compound & space group & system & method & remark & result & measured \\
\hline
Ga$_3$As$_2$Sb (11-20) surface & P3m1 & 6.2 Å film & PBE+D3(BJ) & - & theoretical minimum direct band gap 0.429 eV & - \\
Sc$_2$Ga$_2$P$_3$N & I4/mmm & - & GGA-PBE & doubtful: the cell and its end members may not have kept one structure & ΔE$_{mix}$ vs. P4/mmm GaScN$_2$ and P4/mmm GaScP$_2$ 46.00 meV/atom & - \\
AlCoAg & I4mm & neutral V$_\text{Al}$, 27-atom cell, from the pure elements & PET-OMat-S (machine-learned potential) & - & defect formation enthalpy ΔH$_f$ 2.19 eV & - \\
SnPbSe$_2$ (11-20) surface & R-3m & 8.7 Å film & GGA-PBE & - & EA 3.67 eV & - \\
HfS3 & P21/m & - & r2SCAN+D3(BJ) & - & volume per atom 20.2 Å³/atom & - \\
ordered W$_{0.5}$Mo$_{0.5}$S$_2$ & P-6m2 & neutral Mo$_\text{S}$ (next to 3 Mo), 24-atom cell & PW91 & - & total spin magnetic moment of the cell 2 μ_B; max. atomic spin moment m$_s$ 1.665 μ_B & - \\
rock-salt ZrN & - & - & GGA-PBE & - & volume per atom 12.1 Å³/atom & volume 11.99 Å³/atom (diffraction) \\
α-quartz SiO$_2$ & P3$_2$21 & - & r²SCAN & - & volume per atom 12.6 Å³/atom & volume 12.62 Å³/atom (diffraction) \\
ordered Hf$_{0.75}$Zr$_{0.25}$NCl & Cm & 2D form, 2 layers & PBE+D3(BJ) & - & cleavage energy 0.29 J m⁻² & - \\
CrMo$_3$N$_4$ & P-6m2 & neutral V$_\text{Mo}$ (site 2 of 2), 32-atom cell, from the pure elements & MACE-MPA-0 (machine-learned potential) & - & defect formation enthalpy ΔH$_f$ 1.04 eV & - \\
ordered InTe$_{0.25}$Se$_{0.25}$S$_{0.5}$ & Pm & 2D form, 2 layers & rev-vdW-DF2 & - & theoretical minimum direct band gap 1.009 eV & - \\
cubic Ag2O & Pn-3m & (111) surface, 8.3 Å film & GGA-PBE & - & avg. NN distance r$_{NN}$ 2.084 angstrom; slab thickness between the outermost nuclei 6.865 angstrom; shortest interatomic distance 2.053 angstrom & - \\
Na4Li2CdBr8 & I4/mmm & - & GGA-PBEsol & - & heat of formation -1.52 eV per atom & - \\
GaInO$_3$ & R3c & - & GGA-PBE & - & theoretical band gap E$_g$ 1.45 eV & GaInO3 (β-Ga2O3 type, C2/m): band gap 3.3 eV (approximate) \\
MnSb (10-10) surface & P6$_3$/mmc & 13.8 Å film & MACE-MPA-0 (machine-learned potential) & - & E$_{surf}$ 0.69 J m⁻² & - \\
TiSTe & P3m1 & 2D form, 2 layers & GGA-PBEsol & - & work function Φ 5.18 eV & - \\
CaF2-type NiSi$_2$ & - & Mn$_\text{Ni}$, 1 in 8 & GGA-PBEsol & - & substitutional energy -0.25 eV & - \\
PtSnS$_4$ & C2/m & 2D form, 1 layer & vdW-DF & - & theoretical minimum direct band gap 1.647 eV & - \\
LaP3O9 & C2221 & neutral O vacancy (site 1 of 5), 26-atom cell, from the pure elements & GGA-PBEsol & - & defect formation enthalpy ΔH$_f$ 4.06 eV & - \\
Mn$_3$MgLiNaO$_8$ & R3m & - & PET-OMat-S (machine-learned potential) & - & bulk modulus K 95 GPa & - \\
Ni$_3$Si & Pm-3m & - & GGA-PBE & doubtful & average DOS within approximately ±0.4 eV of the Fermi level 0.535 states/eV per atom & - \\
A15 AlMo$_3$ & Pm-3n & Ag$_\text{Al}$, 1 in 8 & MS2 & doubtful: it includes the strain energy of another functional's geometry & substitutional energy 2.46 eV & - \\
Ga4AsSb3 & Cm & (010) surface, 4.3 Å film & GGA-PBEsol & - & E$_{surf}$ 0.47 J m⁻² & - \\
SnPbSSe (11-20) surface & R3m & 8.5 Å film & GGA-PBE & - & E$_{surf}$ 0.17 J m⁻² & - \\